According to PW91, Au9Ag2CuIn3 [No. 156] (at 8 gigapascals) has a calculated energy gap of 0.00 eV.
According to PBEsol, YAuCu4 [No. 216] has a density of states N(E) averaged over approximately EF ± 0.2 eV of 0.565 states/eV per atom.
At the PBE+D3(BJ) level, Ca3BiTaO7 [No. 107] shows an average volume per atom of 16.2 Å3/atom.
According to MACE-MPA-0+D3(BJ) (machine-learned potential), Ba2CaTi3O9 [Amm2] (-0.75% biaxial strain in the (001) plane) has an elastic strain energy of 1.557 meV per atom and an average of the two in-plane principal stresses (tension taken as positive) of -2.690 GPa.
According to PBE+D3(BJ), Al2Se3 [P-3m1] has an a of 3.652 angstrom, a c of 9.241 angstrom, a calculated density of 4.524 g/cm3, a mean nearest-neighbour (NN) spacing of 2.505 angstrom, a min. Se–1NN distance of 2.445 angstrom and a longest Se bond length in the first coordination shell of 2.745 angstrom. Experiment gives Al2Se3 (α) a density of 3.91 g/cm³.
At the HSE06@PBE level, Sn2HfGeN4 [No. 8] (uniaxial [100] strain of +2.25%) shows a calculated direct band gap of 2.339 eV.
According to PBEsol, CaZrPt4 [No. 216] (lattice parameters set to BaZrPt4 values) has a calculated energy gap of 0.00 eV.
At the vdW-DF level, anatase hafnium(IV) oxide ((001) biaxial strain, ε = +0.5%) shows an average volume per atom of 14.6 Å3/atom. Measurements on unstrained HfO2 (P21/c) find a volume of 11.53 Å³/atom (diffraction).
At the HSE06 level, ordered Mg0.4Zn0.6O [No. 44] shows a calculated direct band gap of 3.142 eV. In experiments on Mg0.4Zn0.6O (alloy, wurtzite, P63mc), the optical gap is 4.35 eV (film, 298 K, direct-gap plot, excitonic edge, barrier layer, optical transmittance).
At the PBEsol level, anti-PbCl2-type dicesium sulfide shows a calculated density of 4.258 g/cm3, a mean nearest-neighbour (NN) spacing of 3.388 angstrom, an a of 8.522 angstrom, a cell length b of 5.294 angstrom, a c of 10.30 angstrom and a mean first-shell distance ⟨R⟩ for the Cs site of 3.447 angstrom. Experimentally, it has a density of 4.15 g/cm³ (pycnometric) and a = 8.571, b = 5.383, c = 10.385 Å (diffraction, on the paper's own axes).
At the PBEsol level, CrHf4NbN6 [No. 164] (uniaxial [0001] strain of -1.2%) shows a mean strain normal to the load axis of 0.356 %.
According to r2SCAN, SiSn [Pmm2] has an a of 4.223 angstrom, a cell length b of 8.492 angstrom, a c of 5.994 angstrom, a calculated density of 4.536 g/cm3 and a mean nearest-neighbour (NN) spacing of 2.528 angstrom.
According to PW91, GeBiSbSe4 [No. 119] (remark: without LO-TO splitting) has a maximum zone-center phonon frequency (no LO-TO splitting) of 132 cm-1.
At the PBEsol level, CuGaCd [No. 47] ((001) biaxial strain, ε = -1.5%) shows a calculated energy gap of 0.00 eV.
According to HSE06@PBE, ordered In0.5Al1.5O3 [No. 146] ((0001) biaxial strain, ε = +1%) has a calculated direct band gap of 5.375 eV.
According to r2SCAN, Li5Ag3CrO6 [No. 185] has a highest spin magnetic moment among all atomic sites of 1.860 μB.
According to HSE06, CuIn2PS2 [No. 119] (at 4.5 gigapascals) has a calculated energy gap of 1.19 eV.
At the MACE-MPA-0 (machine-learned potential) level, Hf2ZrTiO8 [No. 121] ((001) biaxial strain, ε = +3%) shows an elastic strain energy of 30.83 meV per atom and an average of the two in-plane principal stresses (tension taken as positive) of 14.13 GPa.
At the r2SCAN+rVV10 level, Sn2PbSi [No. 156] shows a density of states N(E) averaged over approximately EF ± 0.2 eV of 0.142 states/eV per atom.
According to MACE-MPA-0 (machine-learned potential), NbMoN2 [P-6m2] (remark: without LO-TO splitting) has a maximum zone-center phonon frequency (no LO-TO splitting) of 550 cm-1.
According to PBE+D3, LuGaAl2O6 [No. 146] has an electron band mass of 0.36 m0.
According to PBE, InAlAsSb [Pmm2] (at 2 GPa) has an average volume per atom of 22.8 Å3/atom.
According to PW91, YMo6S8 [No. 148] (remark: doubtful) has a density of states N(E) averaged over approximately EF ± 0.4 eV of 0.278 states/eV per atom.
According to PBEsol, zinc monosulfide [No. 186] ((0001) biaxial strain, ε = +3%) has a hole conductivity effective mass (directional harmonic mean) of 0.374 m0, an elastic strain energy of 15.44 meV per atom and an average of the two in-plane principal stresses (tension taken as positive) of 4.411 GPa. Experiment gives unstrained ZnS (wurtzite, P63mc) a hole mass of 0.6 m_e.